DFT results

compound  space group  functional  ΔE_f [eV atom⁻¹]  experimental value
γ-gallium selenide  R3m  r2SCAN+D4  -0.68  GaSe (phase not stated): formation enthalpy -146.4 kJ/mol (298 K)
SiS2  Fdd2  HSE06+D3  -0.73  SiS2 (Ibam): formation enthalpy -250.6 kJ/mol (298 K)
Ir₂Sc₃  I4/mmm  r2SCAN meta-GGA  -0.91  -
ordered ScSe₀.₇₅S₀.₂₅  Cmmm  DFT (PBEsol)  -1.77  -
Li₂B₂S₅  C2/c  r2SCAN+rVV10  -0.85  -
BiPd₇As₂  I4/mmm  r2SCAN meta-GGA  -0.33  -
NaNbO₈P₂  P2₁/c  r2SCAN meta-GGA  -2.55  -
Sr2AlSbO6  Fm-3m  r2SCAN meta-GGA  -2.79  -
Ag2ZrF7  C2/c  r2SCAN+rVV10  -2.70  -
Bi₂Ca₂Sr₂O  I4/mmm  HSE06 hybrid DFT  -1.66  -
AlCuSeS  I2₁2₁2₁  r2SCANh  -0.91  -
gamma-cesium lead iodide  -  r2SCAN+rVV10  -1.17  formation enthalpy -538.9 kJ/mol (solution calorimetry in DMSO)
W₂Y₂O₇  R3m  r2SCAN meta-GGA  -2.83  -
V₄LiOF₁₁  P1  r2SCAN+U  -3.11  -
InPt₂Te₃  P3̄m1  r2SCAN+rVV10  -0.48  -
Ga₂Ni₆Tb₃  Im3̄m  r2SCAN meta-GGA  -0.54  -
stranskiite (CuZn₂As₂O₈)  -  r2SCAN+U  -1.49  -
La4O  Pm-3m  r2SCAN meta-GGA  -1.20  -
Bi₃Ba₅O₁₁  Amm2  r2SCAN meta-GGA  -2.10  -
Pd₂GdO₄  I4₁/a  r2SCAN meta-GGA  -1.77  -
Lu₂Ba₃O₆  I4/mmm  r2SCANh  -3.28  -
Dy₄CaRaO₈  Pmc2₁  PBE0  -3.39  -
InAl(BO3)2  R-3  HSE06 hybrid DFT  -2.49  -
SnIn₂ZnP₄  I4̄2m  r2SCAN meta-GGA  -0.32  -
bismuth tellurochloride (BiTeCl)  P6₃mc  HSE06+D3  -0.64  formation enthalpy -165 kJ/mol (give or take 0.023, at 298 K, from vapour pressures)
Sc3AlC4  Immm  DFT (PBEsol)  -0.52  -
NiNaIO₆  P312  r2SCAN+U+rVV10  -0.83  -
ZnRh2O4  Fd-3m  r2SCAN+rVV10  -1.18  -
Cu2MgSnTe4  I-42m  r2SCANh  -0.43  -
Bi₄AuRh  P2₁/c  r2SCAN+rVV10  -0.09  -
c-boron phosphide  -  HSE06 hybrid DFT  -0.49  formation enthalpy -115 kJ/mol (give or take 0.024, from β-rhombohedral boron and white phosphorus, at 298 K, by fluorine combustion calorimetry)
Pr2Th3  R-3m  rev-vdW-DF2  0.02  -